First-principles data

Formula  Symmetry  Case  Theory  Remark  Result  lab value
Li₂RhGa  F-43m  -1.2% biaxial strain in the (001) plane  MACE-MPA-0 (machine-learned potential)  -  lowest zone-centre optic mode frequency (negative when imaginary) 169.2 cm-1  -
FeCuSi  Cmcm  -  HISS  -  electronic density of states near the Fermi level (within about 0.4 eV) 0.192 states/eV per atom; largest atomic spin magnetic moment 2.699 Bohr magnetons  -
CrBiTe₂  R-3m  -  DFT (r2SCAN)  -  electronic density of states near the Fermi level (within about 0.4 eV) 0.300 states/eV per atom; largest atomic spin magnetic moment 3.182 Bohr magnetons  -
manganese(III) sulfide  R-3c  -1.5% biaxial strain in the (0001) plane  DFT-PBEsol  -  a-axis lattice constant 5.598 angstrom; unit-cell edge length c 15.76 angstrom; density 4.798 g/cm3; mean NN distance 2.255 angstrom; shortest bond length from Mn to its first coordination sphere 2.255 angstrom; longest Mn bond length in the first coordination shell 2.298 angstrom  -
Hf2PtNiSi2  R3m  on the lattice of Ti2PtNiSi2  hybrid DFT (HSE06)  -  computed minimum direct energy gap 1.856 eV  -
Ba₄MgZn₃Ge₄  Imm2  -  SevenNet-0 (machine-learned potential)  -  formation energy per atom -0.53 eV atom⁻¹  -
silicon diselenide  Ibam  +0.75% uniaxial strain along [100]  DFT (LDA)  -  computed VBM–CBM gap 2.05 eV  unstrained SiSe2 (phase not stated): band gap = 2.4 eV
Nb₄MoGe₃  I4/mcm  -  DFT (r2SCAN)  -  formation energy per atom -0.49 eV atom⁻¹  -
C₃H₅N₃O₈  Cmc2₁  -1% biaxial strain in the (001) plane  rVV10  doubtful  reciprocal of the direction-averaged inverse hole effective mass 8.081 m_0  -
β-dichromium nitride  P-31m  +2% uniaxial strain along [1-100]  DFT (r2SCAN)  -  mean atomic volume 9.6 Å3/atom  unstrained Cr2N (P-31m): volume = 9.97 Å³/atom (diffraction)
LiAgB2S4  I-4  -  vdW-DF-cx  -  electron effective mass m* 0.46 m_0  -
Ga3AlBSb5  R3m  -  BEEF-vdW  -  electronic density of states near the Fermi level (within about 0.2 eV) 0.042 states/eV per atom  -
rock-salt VC  Fm-3m  -  RPA@r2SCAN  doubtful: it includes the strain energy of another functional's geometry  relative energy vs. the Cmcm polymorph -498.5 meV/atom  -
TaNb2Mo3  P2/m  -1.5% biaxial strain in the (001) plane  DFT-PBEsol  -  electronic density of states near the Fermi level (within about 0.2 eV) 0.615 states/eV per atom; E_strain 6.544 meV/atom; half-trace of the in-plane stress tensor (compression negative) -4.050 GPa  -
PdZn₂  C2/m  on the lattice of PdAu2  DFT (r2SCAN)  -  electronic density of states near the Fermi level (within about 0.2 eV) 0.354 states/eV per atom  -
Ba6Pd5O15  R32  -  SevenNet-0 (machine-learned potential)  without LO-TO splitting  highest phonon wavenumber at q = 0 (without LO–TO splitting) 571 cm-1  -